| compound | symmetry | system | experimental value | method | calculated band gap [eV] |
|---|---|---|---|---|---|
| TiO2(B) | C2/m | - | band gap 3.0 eV (TiO2 (B), n-type) | PBEsol+DMFT | 4.34 |
| PbS4Sb2 | R-3m, #166 | - | PbS4Sb2 (zinkenite, F5_6 orthorhombic, Pnma): band gap 1.13 eV (300 K, photoconductivity spectra) | DFT-HSE06 | 0.97 |
| AsBaK | F-43m, #216 | fixed KBaSb cell | - | DFT-HSE06 | 1.20 |
| CoGa2 | Fddd, #70 | - | - | DFT-r2SCAN | 0.00 |
| Ag2Cl4CuLi | Pmm2, #25 | - | - | DFT-HSE06 | 2.47 |
| C3H5N3O8 | Cmc2_1, #36 | - | - | HSE06+D3(BJ) | 5.76 |
| FeMnTi2 | Pm-3m, #221 | - | - | HISS | 0.00 |
| Cr4InTe8 | F-43m, #216 | ↑↑↓↓ spin order | - | WC | 0.00 |
| BaCu3InS4 | Ama2, #40 | - | band gap 2.02 eV (UV-vis diffuse reflectance) | r²SCANh | 1.91 |
| MnNi2 | Cm, #8 | - | - | PBEsol+DMFT | 0.00 |
| H2O6P2Zr | P-3m1, #164 | under biaxial strain of +1.6% in the (0001) plane, other dimensions fixed | - | DFT (LDA) | 4.07 |
| CaCdCu4Mg4 | P-1, #2 | - | - | DFT-HSE06 | 0.00 |
| F6Na3Sb | R3, #146 | - | - | RS-DDH | 7.58 |
| Ag3BrI2 | Imm2 | - | - | DFT-HSE06 | 2.39 |
| CaNaSb | F-43m, #216 | - | - | N12 | 1.55 |
| BaIn2B2O7 | Cmcm | on the lattice of BaGa2B2O7 | - | r²SCAN-L | 3.24 |
| InAlSbAs | Pmm2 | - | - | DFT-PBEsol | 0.18 |
| La2MgO6V | R-3, #148 | - | - | MS-B86bl | 0.71 |
| anti-K2NiF4-type Bi2Ca4O | - | - | - | DFT-HSE06 | 1.51 |
| FO2Pd | C222_1, #20 | fixed NiO2F cell | - | optB86b-vdW | 0.00 |
| ThBi | R-3m | - | - | OFR2 | 0.00 |
| ZnAl2GeN4 | I-42m | - | - | DFT-r2SCAN | 3.41 |
| BeCd5Te6 | P3m1 | - | - | MS0 | 1.11 |
| AgAl3Hg4 | P4/mmm, #123 | - | - | HSEsol+SOC | 0.00 |